Simulation summary

Q: What does PW91 give for CdNiO2 (Fd-3m)?
A: The total magnetic moment per atom is 0.50 μ_B/atom.

Q: What does PW91 give for Fe2Co3Ni3 (#115)?
A: The total magnetic moment per atom is 1.53 μ_B/atom.

Task: estimate the DFT (PBE) result for LiV2O4 (#11) ([001] axis strained uniaxially by -1.5%).
Answer: total magnetic moment per atom 0.43 μ_B/atom

Task: estimate the DFT-LDA result for VPt3Te8 (#10).
Answer: total magnetic moment per atom 0.16 μ_B/atom

Q: What does r2SCAN meta-GGA give for Li3Fe4SnO8 (#2)?
A: The total magnetic moment per atom is 0.05 μ_B/atom.

Q: What does DFT (PBEsol) give for a sheet of Mn2VSbTe5 (+3% biaxial strain in its plane)?
A: The total magnetic moment per atom is 1.29 μ_B/atom.

Task: estimate the DFT (PBE) result for Cs2MnSnTe4 (#70) ([010] axis strained uniaxially by +3.6%).
Answer: total magnetic moment per atom 0.62 μ_B/atom

Task: estimate the DFT (PBEsol) result for ordered MnS0.5Se0.5 (#187) (under 4 GPa pressure).
Answer: total magnetic moment per atom 1.02 μ_B/atom

Task: estimate the r2SCAN meta-GGA result for Cs4Rb2Fe2O5 (#12).
Answer: total magnetic moment per atom 0.00 μ_B/atom

Q: What does DFT (PBE) give for hcp nickel (ferromagnetic)?
A: The total magnetic moment per atom is 0.65 μ_B/atom.
In the lab, Ni (fcc, Fm-3m) shows a saturation moment per atom of 0.62 μB.

Task: estimate the DFT-LDA result for FeCoNi (#107).
Answer: total magnetic moment per atom 1.61 μ_B/atom
In experiments on Fe0.3333Co0.3333Ni0.3333 (alloy, Fm-3m), the saturation moment per atom is 1.7 μB (5 K, SQUID magnetometry).

Q: What does vdW-DF give for MnFeCo3Ni3 (#115) (under 12 GPa pressure)?
A: The total magnetic moment per atom is 1.28 μ_B/atom.

Task: estimate the HSE06 hybrid DFT result for Co3Ni3Cd2N2 (#47).
Answer: total magnetic moment per atom 0.44 μ_B/atom

Task: estimate the DFT-LDA result for a sheet of Mn2AsPS6.
Answer: total magnetic moment per atom 0.80 μ_B/atom

Q: What does RPBE give for RbYCr2O6 (#123) ([100] axis strained uniaxially by -3.6%)?
A: The total magnetic moment per atom is 0.40 μ_B/atom.

Q: What does HSE06 hybrid DFT give for CrAlO2Cl2 (#25) (+3% [010] uniaxial strain, lateral dimensions fixed)?
A: The total magnetic moment per atom is 0.50 μ_B/atom.

Task: estimate the DFT-LDA result for PbBiFeTiO6 (Imm2).
Answer: total magnetic moment per atom 0.50 μ_B/atom

Q: What does DFT (PBEsol) give for EuBi3 (#123) (-0.75% (001) biaxial strain)?
A: The total magnetic moment per atom is 0.00 μ_B/atom.

Q: What does DFT (PBE) give for Mn6Pt5Cu (#47) (-0.8% (010) biaxial strain)?
A: The total magnetic moment per atom is 2.12 μ_B/atom.

Q: What does DFT-LDA give for a 2D sheet of MnFeSSe (remark: doubtful)?
A: The total magnetic moment per atom is 0.30 μ_B/atom.

Task: estimate the DFT (PBEsol) result for Hf3Co3GeSi2 (#174) (applied [11-20]–[0001] shear of +2.25%).
Answer: total magnetic moment per atom 0.00 μ_B/atom

Task: estimate the HSE06 hybrid DFT result for CuZnSn2O6 (R3).
Answer: total magnetic moment per atom 0.10 μ_B/atom

Q: What does DFT (PBE) give for Cr6AuGe4 (#166)?
A: The total magnetic moment per atom is 0.00 μ_B/atom.

Q: What does DFT (PBEsol) give for CoCu (#187)?
A: The total magnetic moment per atom is 0.79 μ_B/atom.